Computed values

MgCd₃S₃Te in Pmn2₁, on the lattice of MgHg3S3Te
functional: r2SCAN
remark: without LO-TO splitting
top optical phonon: 329 cm⁻¹

InSbSe₃ in Cmc2₁, +3% uniaxial strain along [100], other dimensions held
functional: r2SCAN+D3(BJ)
remark: without LO-TO splitting
top optical phonon: 217 cm⁻¹

Hf3TaN3 in R3m
functional: PBEsol
remark: without LO-TO splitting
top optical phonon: 584 cm⁻¹

NiAuAgIn2 in P3m1
functional: PBEsol
remark: without LO-TO splitting
top optical phonon: 198 cm⁻¹

MgZn₃S₃Se in Amm2, -1% biaxial strain in the (001) plane
functional: PBEsol
remark: without LO-TO splitting
top optical phonon: 355 cm⁻¹

MgGeO3 in P21/m, +2.4% biaxial strain in the (001) plane
functional: SevenNet-0+D3(BJ) (machine-learned potential)
remark: without LO-TO splitting
top optical phonon: 814 cm⁻¹
measured: unstrained MgGeO3 (R-3): highest zone-centre phonon = 722 cm⁻¹ (powder, Raman and infrared spectroscopy)

HfPtS₄ in P3̄m1, -2% biaxial strain in the (0001) plane
functional: optB88-vdW
remark: without LO-TO splitting
top optical phonon: 341 cm⁻¹

MgAg₂PbS₄ in P4̄2m
functional: PBEsol
remark: without LO-TO splitting
top optical phonon: 334 cm⁻¹

W₃Fe₅ in P4/mmm, at 4.5 GPa
functional: r2SCAN
remark: without LO-TO splitting
top optical phonon: 318 cm⁻¹

Zr2CB in Pmma
functional: PBEsol
remark: without LO-TO splitting
top optical phonon: 596 cm⁻¹

CuSc₂O in R3m
functional: r2SCAN
remark: without LO-TO splitting
top optical phonon: 362 cm⁻¹

AuRhO₂ in P6₃/mmc
functional: LDA
remark: without LO-TO splitting
top optical phonon: 663 cm⁻¹

Pd₅Pt in P4/mmm, on the lattice of Pd5Ni
functional: EAM (force field)
remark: without LO-TO splitting
top optical phonon: 228 cm⁻¹

Lu10PN in P2/m
functional: PET-OMAD-S (machine-learned potential)
remark: without LO-TO splitting
top optical phonon: 412 cm⁻¹

TiNiCuAl in F4̄3m, +1% biaxial strain in the (001) plane, other dimensions held
functional: r2SCAN
remark: without LO-TO splitting
top optical phonon: 310 cm⁻¹

Mg3Pt2Au in P4/mmm, +1.5% biaxial strain in the (110) plane
functional: HSE06
remark: without LO-TO splitting
top optical phonon: 310 cm⁻¹

TiO in P-62m, -1.6% biaxial strain in the (10-10) plane
functional: GFN1-xTB (tight binding)
remark: without LO-TO splitting
top optical phonon: 490 cm⁻¹

KZn₄Sb₃ in P4/mmm
functional: HSE06
remark: without LO-TO splitting
top optical phonon: 191 cm⁻¹

Rb₂Cs₂HgP₂ in R3̄m
functional: r2SCAN
remark: without LO-TO splitting
top optical phonon: 321 cm⁻¹

LiCa₂PSe in P4/mmm
functional: PET-OMat-S (machine-learned potential)
remark: without LO-TO splitting
top optical phonon: 702 cm⁻¹

trigonal BaSi2 in P-3m1, -2.4% uniaxial strain along [0001]
functional: r2SCAN
remark: without LO-TO splitting
top optical phonon: 403 cm⁻¹
measured: BaSi2 (orthorhombic, Pnma): highest zone-centre phonon = 486 cm⁻¹ (film, Raman microscopy)

Mg₃SnS₄ in P4/mmm
functional: PBEsol
remark: without LO-TO splitting
top optical phonon: 306 cm⁻¹

InGa2Sb3 in Pmm2
functional: PBEsol
remark: without LO-TO splitting
top optical phonon: 213 cm⁻¹

KTlI₂ in R3m, +4.5% uniaxial strain along [11-20], other dimensions held
functional: SG4
remark: without LO-TO splitting
top optical phonon: 97 cm⁻¹